Calculated properties

## Y3TaO7 in C2221
PBEsol results
atomic volume: 13.1 Å3/atom
expt.: volume 13.17 Å³/atom (diffraction)

## ScNi5 in P6/mmm, -2.4% uniaxial strain along [0001]
PET-OMat-S (machine-learned potential) results
atomic volume: 12.6 Å3/atom
expt.: unstrained ScNi5 (P6/mmm): volume 12.34 Å³/atom (diffraction)

## rhombohedral Zn7S4Se3 in R3m, R3m ordering, 29% unlike pairs
Stillinger-Weber (force field) results
atomic volume: 21.1 Å3/atom

## monoclinic BaAu2PbO4 in C2/m, ε_biax = -0.75% in the (001) plane
PBE results
atomic volume: 20.1 Å3/atom

## orthorhombic Pd4GeSi3 in Cmc2_1
AM05 results
atomic volume: 14.8 Å3/atom

## trigonal W4S5Se3 in P3m1
GFN1-xTB (tight binding) results
atomic volume: 17.7 Å3/atom

## trigonal SnGe11 in P3m1
PET-OMAD-S (machine-learned potential) results
atomic volume: 23.7 Å3/atom

## rhombohedral SnTe
PBE results
atomic volume: 32.7 Å3/atom
expt.: SnTe (Fm-3m): volume 31.45 Å³/atom (diffraction)

## monoclinic TiVO4 in P2_1/c, -2.4% axial strain in the [100] direction
PET-OMat-S (machine-learned potential) results
atomic volume: 10.4 Å3/atom

## tetragonal ZrMoSe5 in I4mm
PBEsol results
atomic volume: 40.1 Å3/atom

## hexagonal Ga2NP in P-6m2
PBE+D3(BJ) results
atomic volume: 16.6 Å3/atom

## WC-type NbN in P-6m2, ε_biax = -0.8% in the (0001) plane
r2SCAN results
atomic volume: 10.7 Å3/atom
expt.: unstrained NbN (P-6m2): volume 10.44 Å³/atom (diffraction)

## hexagonal WMoN2 in P6_3/mmc
PBE results
atomic volume: 10.2 Å3/atom

## orthorhombic AgCu2Sn in Pmn2_1
PET-OMAD-S (machine-learned potential) results
atomic volume: 15.3 Å3/atom

## FeNiB in Fmmm, -3% biaxial strain in the (010) plane
MACE-MPA-0 (machine-learned potential) results
atomic volume: 8.6 Å3/atom

## Nd2CuO4 in I4/mmm, +1.5% uniaxial strain along [001]
MACE-MPA-0 (machine-learned potential) results
atomic volume: 14.1 Å3/atom
expt.: unstrained Nd2CuO4 (I4/mmm): volume 13.57 Å³/atom (293 K, diffraction)